DFT results

1. UCu2Si2 (I4/mmm): PBEsol+SOC total magnetic moment per atom 0.40 μ_B/atom [lab value: saturation moment per atom = 0.31 μB (single crystal, 4.2 K, magnetisation)]
2. trigonal Fe2Sn (No. 164), ferromagnetic order: MS0 total magnetic moment per atom 1.47 μ_B/atom
3. monoclinic InCrO2 (No. 12): PBEsol total magnetic moment per atom 0.00 μ_B/atom
4. rhombohedral TaV2MoO6 (No. 146): r²SCAN (remark: doubtful: the cells may differ in a second way, such as a distortion that only some of them made, so their differences needn't come from the stated change) total magnetic moment per atom 0.49 μ_B/atom
5. tetragonal BaFeO2H (No. 123), parallel spins: PBEsol total magnetic moment per atom 0.58 μ_B/atom
6. tetragonal CoNi2Hg (No. 123): PBEsol total magnetic moment per atom 0.65 μ_B/atom
7. tetragonal PbPr2Sc2O7 (No. 139): r²SCAN total magnetic moment per atom 0.33 μ_B/atom
8. manganese aluminium boride MAB phase, uniaxially strained by +1% along [001]: HSE06 total magnetic moment per atom 0.20 μ_B/atom
9. tetragonal dicalcium manganate (No. 139): TASK (remark: not the ground state) total magnetic moment per atom 0.43 μ_B/atom
10. trigonal IrCo4Ni3 (No. 156): vdW-DF total magnetic moment per atom 1.08 μ_B/atom
11. trigonal Hf2VS2Se4 (No. 164): r2SCAN+D3(BJ) total magnetic moment per atom 0.12 μ_B/atom
12. cubic VCo2Si (No. 225): PBEsol+SOC total magnetic moment per atom 0.66 μ_B/atom
13. Pr2Fe2O3Se2 (I4/mmm), -3% biaxial strain in the (001) plane: r²SCAN total magnetic moment per atom 1.33 μ_B/atom
14. Fe4Rh (I4/m): MS2 total magnetic moment per atom 2.24 μ_B/atom [lab value: Fe0.8Rh0.2 (alloy): saturation moment per atom = 2.42 μB]
15. 5H-BaCrO3 (P-3m1): OFR2 (remark: not the ground state) total magnetic moment per atom 0.40 μ_B/atom
16. tetragonal distrontium iridium tetroxide (No. 123), ε_biax = -1% in the (100) plane: HLE16 total magnetic moment per atom 0.00 μ_B/atom [lab value: unstrained Sr2IrO4 (I41/acd): saturation moment per atom = 0.0071 μB (polycrystal, 5 K, weak ferromagnet, value at 70 kOe, magnetometry)]